Crystal, Symmetry, Case, Method, Remark, Result, experiment
TiSnS4, "P2/m, No. 10", "two-dimensional crystal, 2L", WC, doubtful, density of states within about 0.2 eV of the Fermi level 0.151 states/eV per atom, -
rock-salt indium mononitride(0 0 1) slab, "Fm-3m, No. 225", 9.3 Å slab, r2SCAN+D4, -, density of states within about 0.2 eV of the Fermi level 0.128 states/eV per atom, -
Ni2InBi(1 0 0) slab, "Pmn2_1, No. 31", 4.0 Å slab, r2SCAN, -, density of states within about 0.2 eV of the Fermi level 0.729 states/eV per atom, -
CaMn2P2(11-20) slab, "P-3m1, No. 164", 7.5 Å slab, r2SCAN, -, density of states within about 0.2 eV of the Fermi level 0.628 states/eV per atom; spin polarisation near the Fermi level -8.50 %; largest spin moment on one atom 3.283 μB, -
TiMoGe2Si2, C2, "(100) surface, 8.4 Å film", r2SCAN, -, density of states within about 0.2 eV of the Fermi level 0.505 states/eV per atom, -
TiAl2, I41/amd, "(001) surface, 6.0 Å film", PBE, -, density of states within about 0.2 eV of the Fermi level 0.444 states/eV per atom, -
GaAl3, P21/m, "(100) surface, 19.9 Å film", PBE, -, density of states within about 0.2 eV of the Fermi level 0.396 states/eV per atom, -
rock-salt ZrC, Fm-3m, "(001) surface, 18.7 Å film", rVV10, -, density of states within about 0.2 eV of the Fermi level 0.119 states/eV per atom, -
NaHg2(10-10) slab, "P6/mmm, No. 191", 9.0 Å slab, LDA, -, density of states within about 0.2 eV of the Fermi level 0.353 states/eV per atom, -
HfNbCN(11-20) slab, "R3m, No. 160", 8.0 Å slab, PBE, doubtful, density of states within about 0.2 eV of the Fermi level 0.430 states/eV per atom, -
AlTaTe4, "P2/m, No. 10", "two-dimensional crystal, 2L", LDA (VWN), "doubtful: the k-mesh, or the interpolation on it, may be too coarse", density of states within about 0.2 eV of the Fermi level 0.278 states/eV per atom, -
Co, Fd-3m, "(001) surface, 5.9 Å film", PBEsol, -, density of states within about 0.2 eV of the Fermi level 1.225 states/eV per atom; spin polarisation near the Fermi level -78.61 %; largest spin moment on one atom 1.815 μB, -
Li6AgZn, R-3m, "(10-10) surface, 5.2 Å film", PBEsol, doubtful, density of states within about 0.2 eV of the Fermi level 0.465 states/eV per atom, -
Cu3Au-type PtNi3(1 1 1) slab, -, 8.4 Å slab, PW91, -, density of states within about 0.2 eV of the Fermi level 1.662 states/eV per atom; spin polarisation near the Fermi level -79.70 %; largest spin moment on one atom 0.793 μB, -
Bi2Te3-type In2Te3, R-3m, -, LDA, -, density of states within about 0.2 eV of the Fermi level 0.287 states/eV per atom, -
CoAl4, "I4/m, No. 87", -, optB88-vdW, -, density of states within about 0.2 eV of the Fermi level 0.465 states/eV per atom, -
VNiSi, "F-43m, No. 216", -, optB88-vdW, -, density of states within about 0.2 eV of the Fermi level 1.354 states/eV per atom; mean Fermi velocity 1.318 10⁵ m/s; spin polarisation near the Fermi level 82.33 %; largest spin moment on one atom 0.797 μB, -
HfZrN2(11-20) slab, "P-6m2, No. 187", 6.3 Å slab, PBE, -, density of states within about 0.2 eV of the Fermi level 0.557 states/eV per atom, -
HfTaSe4, "P2/m, No. 10", "two-dimensional crystal, 2L", rev-vdW-DF2, -, density of states within about 0.2 eV of the Fermi level 0.374 states/eV per atom, -
MgRh, -, "slab model of the (110) surface, ~11 Å thick, outermost Rh replaced by Ir", PBEsol, -, density of states within about 0.2 eV of the Fermi level 0.962 states/eV per atom, -
Mn3Ge, "Pm-3m, No. 221", -, AM05, -, density of states within about 0.2 eV of the Fermi level 1.139 states/eV per atom; spin polarisation near the Fermi level 61.18 %; largest spin moment on one atom 1.657 μB, "ordered moment 0.87 μB (powder, for Mn, saturation magnetisation per Mn)"
SnSi4C3Ge2, P3m1, "(11-20) surface, 5.2 Å film", PBEsol, -, density of states within about 0.2 eV of the Fermi level 0.280 states/eV per atom, -
PdHg, -, "slab model of the (110) surface, ~11 Å thick, outermost Hg replaced by In", r2SCAN, doubtful, density of states within about 0.2 eV of the Fermi level 0.342 states/eV per atom, -
TiSi (titanium monosilicide), "Cmmm, No. 65", "(1 0 0) surface, 3.6 Å slab", PBEsol, -, density of states within about 0.2 eV of the Fermi level 1.274 states/eV per atom, -